First-principles data

We ran HSE06 hybrid DFT on cooperite (platinous sulfide) and found that its calculated smallest direct band-gap energy Eg,dir is 1.76 eV. In the lab, it shows a band gap of 0.64 eV (tetragonal, B17, polycrystal, thermal gap, p-type).
When Ba3SnO4 (space group Pnma) is calculated with HSE06 hybrid DFT, the calculated smallest direct band-gap energy Eg,dir is 3.70 eV and the calculated electronic band gap Eg with SOC included is 3.55 eV.
We ran HSE06 hybrid DFT on BaSr2MgSi2O8 (space group P-3m1) and found that its calculated smallest direct band-gap energy Eg,dir is 6.91 eV.
We ran r2SCANh on tristrontium tungstate (space group P21/c, No. 14) (nonmagnetic calculation) and found that its calculated smallest direct band-gap energy Eg,dir is 4.43 eV and its density is 6.34 g/cm³.
When MgAl2Se2S2 (space group R-3m, No. 166) is calculated with HSE06 hybrid DFT, the calculated smallest direct band-gap energy Eg,dir is 3.24 eV.
We ran HSE06 hybrid DFT on Cs2TiCl6 (space group Fm-3m) and found that its calculated smallest direct band-gap energy Eg,dir is 3.59 eV and its calculated electronic band gap Eg with SOC included is 3.55 eV. In experiments on Cs2TiCl6 (Fm-3m), the optical gap is 2.54 eV (film, optical absorption onset).
We ran HSE06 hybrid DFT on Hf3ZrO8 (space group I-42m, No. 121) and found that its calculated smallest direct band-gap energy Eg,dir is 6.16 eV.
We ran PBE0 on CaZrV2O8 (space group I-4m2, No. 119) and found that its calculated smallest direct band-gap energy Eg,dir is 4.83 eV, its density is 4.00 g/cm³ and its E_hull (compound itself excluded from the hull) is 13 meV per atom.
We ran HSE06 hybrid DFT on barium bromate (space group Fdd2, No. 43) and found that its calculated smallest direct band-gap energy Eg,dir is 6.49 eV, its calculated electronic band gap Eg with SOC included is 6.37 eV, its density is 3.92 g/cm³ and its E_hull (compound itself excluded from the hull) is 194 meV per atom.
When orthorhombic CZSiS is calculated with HSE06 hybrid DFT, the calculated smallest direct band-gap energy Eg,dir is 2.64 eV, the density is 3.95 g/cm³ and the E_hull (compound itself excluded from the hull) is -24 meV per atom. When it is measured, the smallest direct gap is 3.39 eV (wurtz-stannite, single crystal, E perpendicular to c, extrapolated to 0 K, piezoreflectance) and the density is 3.97 g/cm³ (orthorhombic wurtz-stannite, calculated from X-ray cell).
We ran HSE06 hybrid DFT on BaNdEuNbO6 (space group P-1) (remark: 4f levels left out) and found that its calculated smallest direct band-gap energy Eg,dir is 1.71 eV.
We ran HSE06 hybrid DFT on ZnHfO3 (space group R3c, No. 161) and found that its calculated smallest direct band-gap energy Eg,dir is 5.38 eV.
When pyrochlore lutetium dititanate (space group Fd-3m, No. 227) is calculated with HSE06 hybrid DFT, the calculated smallest direct band-gap energy Eg,dir is 4.36 eV and the calculated electronic band gap Eg with SOC included is 4.32 eV.
We ran HSE06 hybrid DFT on Ga2GeTe (space group P-4m2, No. 115) and found that its calculated smallest direct band-gap energy Eg,dir is 1.17 eV.
When HgZnSn2As4 (space group I-4) is calculated with HSE06 hybrid DFT, the calculated smallest direct band-gap energy Eg,dir is 0.09 eV and the calculated electronic band gap Eg with SOC included is 0.00 eV.
When terbium monobromide (space group R-3m, No. 166) is calculated with r2SCAN+rVV10 (remark: 4f levels left out), the calculated smallest direct band-gap energy Eg,dir is 0.95 eV.
When KTl4Se2I (space group I4/mcm) is calculated with HSE06 hybrid DFT, the calculated smallest direct band-gap energy Eg,dir is 0.68 eV.
When CaBi2Ta2O9 (space group Cmc21) is calculated with HSE06 hybrid DFT, the calculated smallest direct band-gap energy Eg,dir is 4.32 eV.
We ran HSE06 hybrid DFT on Ag2CdGeTe2Se2 (space group C2, No. 5) and found that its calculated smallest direct band-gap energy Eg,dir is 0.72 eV.
We ran HSE06 hybrid DFT on lithium metavanadate (space group P21/c, No. 14) and found that its calculated smallest direct band-gap energy Eg,dir is 4.66 eV. In the lab, LiVO3 (C2/c) shows a band gap of 3.1 eV (powder, 295 K, diffuse reflectance).
When BeSiP2 (space group I-42d, No. 122) is calculated with HSE06 hybrid DFT, the calculated smallest direct band-gap energy Eg,dir is 1.85 eV.
When Rb5NdO4 (space group Pmmn) is calculated with HSE06 hybrid DFT (remark: 4f levels left out), the calculated smallest direct band-gap energy Eg,dir is 2.92 eV.
We ran HSE06 hybrid DFT on Mg2GeSe4 (space group I-4, No. 82) and found that its calculated smallest direct band-gap energy Eg,dir is 2.60 eV and its calculated electronic band gap Eg with SOC included is 2.47 eV. Measurements on Mg2GeSe4 (orthorhombic, Pnma) find a band gap of 2.02 eV (single crystal).
When BaP3 (space group C2/m, No. 12) is calculated with HSE06 hybrid DFT, the calculated smallest direct band-gap energy Eg,dir is 1.33 eV.